First-principles data

Within DFT-PBEsol, Ir$_2$Ta (space group Pnma) is found to have a cell volume per atom of 15.1 A^3/atom.

In experiments on Sr2TiO4 (I4/mmm), the volume is 13.58 Å³/atom (diffraction). Within DFT-PBEsol, Ruddlesden-Popper distrontium titanate (space group I4/mmm) is found to have a cell volume per atom of 13.4 A^3/atom.

Within DFT-PBEsol, NiAg2CuSn2 (space group Immm) is found to have a cell volume per atom of 17.4 A^3/atom.

Within DFT-HSE06, Rb$_2$KNaCu$_2$As$_2$ (space group Pm) is found to have a cell volume per atom of 28.8 A^3/atom.

Within r2SCAN+D3(BJ), In$_2$Ga$_2$Te$_3$O$_3$ (space group Cm) is found to have a cell volume per atom of 22.7 A^3/atom.

Within PET-OMat-S (machine-learned potential), Ag$_2$CdSiS$_2$Se$_2$ (space group C2) (+0.8% uniaxial strain along [010]) is found to have a cell volume per atom of 24.6 A^3/atom.

Within DFT-PBEsol, Hf$_3$InO (space group Cmcm) (-3% biaxial strain in the (001) plane) is found to have a cell volume per atom of 16.7 A^3/atom.

Within EAM (force field), Pt$_3$AuPd$_2$Cu$_6$ (space group I4mm) (-1.5% biaxial strain in the (100) plane) is found to have a cell volume per atom of 13.1 A^3/atom.